First-principles data

Formula; Space group; System; measured; Method; Result
CoC5H5O4NS·3H2O; P21; -; volume 9.44 Å³/atom (293 K, diffraction); r2SCAN+rVV10; atomic volume 8.9 Å³ per atom
LN-type SnZnO3; -; -; -; r2SCAN; "ρ_calc 6.86 g/cm3; E_compound − E_competing phases 32 meV/atom; cohesive energy of the solid 4.39 eV per atom"
cubic CoBa2H6; Fm-3m, #225; -; -; r2SCAN; atomic volume 13.4 Å³ per atom
tetragonal ZrMgN2; I41/amd, #141; -; -; r2SCAN, quasi-harmonic to first order; αc (300 K, r²SCAN) 13.3 ×10⁻⁶ K⁻¹
monoclinic WZrO4; P2/c, #13; (010) face; -; r2SCAN; surface energy per unit area 1.29 J/m²
monoclinic GaCdAgTe3; Cm, #8; -; -; r2SCAN+rVV10; bulk modulus K 46 GPa
orthorhombic Co5Fe3; Cmmm, #65; (111) face; -; r2SCAN; workfunction 4.37 eV
rhombohedral RhNiF6; R-3, #148; -; -; r2SCAN+U; E_form -1.95 eV per atom